Computed values

lithium digermanate in Ccc2; r²SCAN, of the electrons alone, at long wavelengths; index of refraction (n): 1.655; double refraction: 0.027
NaTlSe (sodium thallium selenide) in F-43m; r²SCAN, of the electrons alone, at long wavelengths; index of refraction (n): 3.046; double refraction: 0.000
soda ash in C2/m; r²SCAN, of the electrons alone, at long wavelengths; index of refraction (n): 1.508; double refraction: 0.145 [expt.: refractive index = 1.535 (powder)]
Li6MgBr6Cl2 in Cm; r²SCAN, of the electrons alone, at long wavelengths; index of refraction (n): 1.610; double refraction: 0.013
ordered Ge0.25Si0.75O2 in C2; r²SCAN, of the electrons alone, at long wavelengths; index of refraction (n): 1.527; double refraction: 0.007
RbAgNb2O6 (rubidium silver niobium oxide) in R3m; r²SCAN, of the electrons alone; index of refraction (n): 2.308; double refraction: 0.125
w-boron nitride in P6_3mc; r²SCAN, of the electrons alone, at long wavelengths; index of refraction (n): 2.112; double refraction: 0.037 [expt.: BN (hexagonal layered (hBN), P63/mmc): size of the birefringence = 0.9 (single crystal, at 250 nm, optically negative, imaging spectroscopic ellipsometry); BN (phase not stated): refractive index = 2.1]
barium titanium oxide in P4bm; r²SCAN, of the electrons alone, at long wavelengths; index of refraction (n): 2.314; double refraction: 0.075 [expt.: BaTiO3 (P4mm): size of the birefringence = 0.064 (single crystal, at 600 nm); BaTiO3 (perovskite): refractive index = 2.4 (single crystal, n0)]
Ca4Si9O19F6 in P2; r²SCAN, of the electrons alone, at long wavelengths; index of refraction (n): 1.522; double refraction: 0.010
RbAuP (rubidium gold phosphide) in Cmce; r²SCAN, of the electrons alone, at long wavelengths; index of refraction (n): 2.569; double refraction: 0.735
PbHfF6 (lead hafnium fluoride) in Fm-3m; r²SCAN, of the electrons alone, at long wavelengths; index of refraction (n): 1.454; double refraction: 0.000
sodium hexafluorohafnate(IV) in P2_1/c; r²SCAN, of the electrons alone, at long wavelengths; index of refraction (n): 1.431; double refraction: 0.013
LiLa2SbO6 in R-3; PBEsol, of the electrons alone, at long wavelengths; index of refraction (n): 2.159; double refraction: 0.066
lanthanum tantalum oxynitride in Cc; r²SCAN, of the electrons alone, at long wavelengths; index of refraction (n): 2.971; double refraction: 0.385
K2NiF4-type rubidium tetrafluorozincate; r²SCAN, of the electrons alone, at long wavelengths; index of refraction (n): 1.484; double refraction: 0.009
potassium aluminum tetrafluoride in Pnma; r²SCAN, of the electrons alone, at long wavelengths; index of refraction (n): 1.343; double refraction: 0.012
MgAs2P2 in P21/c; r²SCAN, of the electrons alone, at long wavelengths; index of refraction (n): 3.170; double refraction: 0.328
Na3CuOTe in I4mm; r²SCAN, of the electrons alone, at long wavelengths; index of refraction (n): 1.943; double refraction: 0.131
lithium aluminum molybdate in P2; r²SCAN, of the electrons alone, at long wavelengths; index of refraction (n): 2.221; double refraction: 0.297
Cs2TlAlF6 in Fm-3m; r²SCAN, of the electrons alone, at long wavelengths; index of refraction (n): 1.580; double refraction: 0.000
MgZrN2 (magnesium zirconium nitride) in R-3m; r²SCAN, of the electrons alone, at long wavelengths; index of refraction (n): 2.773; double refraction: 0.415
Pt4Ge3As2Se3 in R3; r²SCAN, of the electrons alone, at long wavelengths; index of refraction (n): 4.560; double refraction: 0.004
lutetium orthoarsenate in I4_1/amd; r²SCAN, of the electrons alone, at long wavelengths; index of refraction (n): 1.852; double refraction: 0.118
Li2MgF4 (lithium magnesium fluoride) in Pbam; r²SCAN, of the electrons alone, at long wavelengths; index of refraction (n): 1.389; double refraction: 0.011